[DFT-PBEsol] AgSrSCl (P4/nmm) (remark: doubtful): mean electronic dielectric constant ε∞ = 5.934, long-wavelength index of refraction (isotropic average) = 2.436
[TM] WIrO4 (I41md): density of states within about 0.4 eV of the Fermi energy = 0.463 states/eV per atom
[N12] CuCd (P4/mmm) (remark: without LO-TO splitting): ω_max(Γ) = 169 cm^-1
[DFT-PBEsol] KNa2POS3 (Cm), +4.5% biaxial strain in the (001) plane: E(ε) − E(0) = 5.736 meV/atom, mean in-plane stress σ∥ (positive = tensile) = 0.564 GPa
[DFT (r2SCAN)] Hg3SSeTe (Cm), in the unit cell of Cd3SSeTe (remark: without LO-TO splitting): ω_max(Γ) = 249 cm^-1
[SevenNet-l3i5 (machine-learned potential)] Zn3HgMg2O6 (P3m1): heat of formation = -1.6 eV atom⁻¹
[revTPSS] Pd8NbTa3 (C2/m) (remark: doubtful: it includes the strain energy of another functional's geometry): enthalpy of mixing ΔH_mix from the Immm end members TaPd2 and NbPd2 = 0.123 meV/atom
[TASK] Ba3S2Se (P-3m1): hole conductivity effective mass (directional harmonic mean) = 0.797 m_e
[DFT (r2SCAN)] PdSbAs (Pmn21), biaxially strained by +1.6% in the (001) plane: lowest zone-center optical phonon frequency (negative if imaginary) = 83.19 cm^-1
[DFT-PBEsol] MgTe (F-43m): calculated smallest valence-to-conduction band gap at the same k-point = 2.346 eV; vs experiment: band gap = 3.6 eV
[PBEsol+D3] chalcopyrite CuBS2, uniaxial strain ε = +1.5% along [001]: E(ε) − E(0) = 1.107 meV/atom, σ_uniaxial (tensile > 0) = 1.744 GPa
[DFT (LDA)] Pt3S2 (R32): density of states within about 0.2 eV of the Fermi energy = 0.330 states/eV per atom
[DFT-PBEsol] PtLaMgGe2 (I-4m2): volume = 20 A^3/atom
[DFT-PBEsol] PtV5 (C2/m): bulk modulus B = 225 GPa
[r2SCAN+D3(BJ)] Li2Na2Cs4Te3Se (Fmm2): electron effective mass m* = 0.27 m_e
[DFT (r2SCAN)] AuSrSb (P-6m2), uniaxial strain ε = +1.6% along [11-20]: density of states within about 0.2 eV of the Fermi energy = 0.106 states/eV per atom, E(ε) − E(0) = 2.203 meV/atom, σ_uniaxial (tensile > 0) = 1.593 GPa
[SevenNet-l3i5 (machine-learned potential)] GaBeB (F-43m): volume = 10 A^3/atom
[DFT (r2SCAN)] Zn2MgO3 (Imm2): volume = 12 A^3/atom
[rSCAN] Mo5Ti (P4/mmm): calculated band gap Eg = 0.0 eV
[PBEsol+U] LaRhSi (P4/nmm), on the lattice of CaRhSi: density of states within about 0.2 eV of the Fermi energy = 0.737 states/eV per atom
[PET-OMat-S (machine-learned potential)] HfCuN2 (I41/amd): lowest zone-center optical phonon frequency (negative if imaginary) = 80.92 cm^-1
[SevenNet-0 (machine-learned potential)] AlPt5Hf (P4/mmm): lowest zone-center optical phonon frequency (negative if imaginary) = 65.06 cm^-1
[HSEsol] antiperovskite AlGd3C, biaxially strained by -3.6% in the (001) plane: density of states within about 0.2 eV of the Fermi energy = 0.300 states/eV per atom, spin polarization around the Fermi energy = -7.74 %, largest local spin magnetic moment μ_spin = 7.034 μ_B, E(ε) − E(0) = 39.79 meV/atom, mean in-plane stress σ∥ (positive = tensile) = -7.939 GPa
[hybrid DFT (HSE06)] GeBi4STe6 (P-3m1): calculated band gap Eg = 0.8 eV